| formula | symmetry | system | method | remark | result | experiment |
|---|---|---|---|---|---|---|
| monoclinic As2SO2 | #5 | (001)-plane biaxial strain: +3% | r2SCAN+D3(BJ) | - | harmonic average of the effective mass of holes over crystal directions 1.024 m0; energy relative to the unstrained structure 7.772 meV per atom; mean in-plane stress (negative in compression) 2.200 GPa | - |
| rhombohedral Ta2Si6C7Ge | #160 | - | PET-OMAD-S (machine-learned potential) | - | incompressibility 179 GPa | - |
| monoclinic CCl3F3Si | #12 | pressurized to 1.5 GPa | HSE06+D3 | - | average volume per atom 19.0 Å³ per atom | CCl3F3Si (C2/m) at ambient pressure: volume = 21.24 Å³/atom (diffraction) |
| monoclinic C6F6 | #14 | - | HSE06+D3(BJ) | doubtful: it includes the strain energy of another functional's geometry | E_form -0.91 eV atom⁻¹ | - |
| rhombohedral Al3In4As6Sb | #160 | - | PET-OMAD-S (machine-learned potential) | - | G_H 26.69 GPa; VRH-averaged elastic modulus E 69.13 GPa; elastic stiffness c11 97.44 GPa; elastic stiffness c12 38.44 GPa; elastic stiffness c13 32.13 GPa; elastic stiffness c33 106.1 GPa | - |
| trigonal ordered Sn0.25Si0.75C2 | #156 | - | PBEsol | - | calculated bandgap energy 0.00 eV | - |
| trigonal ordered NbS0.5Se0.5Te | #156 | - | rev-vdW-DF2 | - | average volume per atom 23.4 Å³ per atom | - |
| trigonal ordered Cs0.5Rb0.5CuSb0.5P0.5 | #164 | - | r2SCAN | - | E_form -0.19 eV atom⁻¹ | - |
| orthorhombic calcium molybdenum oxide Ca2MoO4 | #64 | pressurized to 8 GPa | r2SCAN | - | density of states within about 0.4 eV of the Fermi energy 0.295 states/eV per atom | - |
| hexagonal ZnTe | #186 | (11-20)-plane biaxial strain: -3% | HSE06 | - | unit cell dimension a 4.265 Å; lattice parameter c 6.915 Å; volumetric mass density 5.726 g/cm³; average nearest-neighbour interatomic distance 2.618 Å; shortest Te–X distance (X in the first shell) 2.618 Å; maximum first-shell bond length around tellurium 2.645 Å | unstrained ZnTe (F-43m): density = 5.7 g/cm³ (300 K); unstrained ZnTe (wurtzite, P63mc): a = 4.31, c = 7.09 Å (298 K) |
| trigonal Zn3Hg3SSe5 | #156 | (0001)-plane biaxial strain: +2.4% | GAM | - | energy relative to the unstrained structure 6.890 meV per atom; mean in-plane stress (negative in compression) 1.709 GPa | - |
| hexagonal Ta2Ca3O3S4 | #173 | - | OFR2 | doubtful: the average over energy may be far from the value at the Fermi level itself, and can even change the other way | density of states within about 0.4 eV of the Fermi energy 0.261 states/eV per atom | - |
| tetragonal Fe-Co-Pd compound Fe14CoPd | #139 | - | PBEsol | - | density of states within about 0.4 eV of the Fermi energy 0.875 states/eV per atom; spin polarisation of the electronic states near the Fermi level 3.78 %; largest local spin magnetic moment μ_spin 2.509 Bohr magnetons | - |
| tetragonal O | #136 | pressurized to 4.5 GPa | HSE06+D3 | - | calculated bandgap energy 2.93 eV | - |
| CuMoO4-III | P-1 | +2% biaxial strain in the (001) plane | AM05 | - | net magnetization 0.00 μB per atom | - |
| cubic platinum nitride PtN2 | #205 | - | HSE06+BSE | - | refractive index at 589 nm including excitonic effects 4.603 | - |
| rhombohedral ordered Mo0.5W0.5B2 | #160 | - | PBEsol | - | average volume per atom 9.0 Å³ per atom | - |
| WSnO4 | Pnna | +2.4% shear strain between [010] and [001] | HSE06 | - | average nearest-neighbour interatomic distance 1.889 Å; shortest W–X distance (X in the first shell) 1.793 Å; maximum first-shell bond length around tungsten 2.148 Å | - |
| triclinic C20H18F2N2O4 | #2 | pressurized to 1 GPa | rev-vdW-DF2 | - | calculated bandgap energy 1.19 eV | - |
| trigonal Sr2TeCl2 | #164 | - | r2SCAN+D3(BJ) | - | incompressibility 38 GPa | - |
| tetragonal Si | #139 | - | r2SCAN | - | average volume per atom 14.2 Å³ per atom | Si (Fd-3m): volume = 20.02 Å³/atom (diffraction) |
| tetragonal lithium sodium vanadium selenide LiNa2VSe4 | #121 | - | N12-SX | - | calculated bandgap energy 1.79 eV | - |
| monoclinic barium aluminum zirconium oxide BaAl2ZrO6 | #14 | (001)-plane biaxial strain: -1.2% | MACE-MPA-0 (machine-learned potential) | - | energy relative to the unstrained structure 2.093 meV per atom; mean in-plane stress (negative in compression) -1.979 GPa | - |
| FeCu3Ni3 | R3m | - | PET-OMat-S (machine-learned potential) | - | E_form 0.03 eV atom⁻¹ | - |
| TaV2MoO6 | R3 | +1.6% biaxial strain in the (0001) plane, other dimensions held | PBEsol | doubtful | energy relative to the unstrained structure 7.694 meV per atom; mean in-plane stress (negative in compression) 7.353 GPa | - |
| monoclinic sodium mercury selenide NaHgSe | #12 | ε_[001] = +1%, uniaxial | HSE06 | doubtful | CBM effective mass 0.35 m0 | - |
| rhombohedral manganese cobalt aluminum silicide Mn2Co4AlSi | #166 | - | PET-OMat-S (machine-learned potential) | - | E_form -0.43 eV atom⁻¹ | - |
| tetragonal lutetium copper cobalt phosphide LuCuCoP2 | #119 | lattice fixed to that of LaCuCoP2 | PBEsol+SOC | - | calculated bandgap energy 0.00 eV | - |
| hexagonal titanium indium nitride Ti2InN | #194 | - | r2SCAN | - | average volume per atom 14.4 Å³ per atom | - |
| tetragonal Mo3GeSi5 | #107 | (110)-plane biaxial strain: +1% | PBEsol+DMFT | - | largest persistent d-electron local moment in the paramagnet 0.065 Bohr magnetons; highest instantaneous on-site magnetic moment of the d electrons 1.687 Bohr magnetons; quasi-particle mass in units of the bare band mass 1.058 | - |
| cubic Li6PO5I | #216 | (001)-plane biaxial strain: +1% | MS0 | - | CBM effective mass 0.53 m0 | - |
| monoclinic ordered Mg0.5Cd0.5Sn2O3 | #6 | (001)-plane biaxial strain: -1% | MACE-MPA-0+D3(BJ) (machine-learned potential) | - | energy relative to the unstrained structure 0.302 meV per atom; mean in-plane stress (negative in compression) -0.243 GPa | - |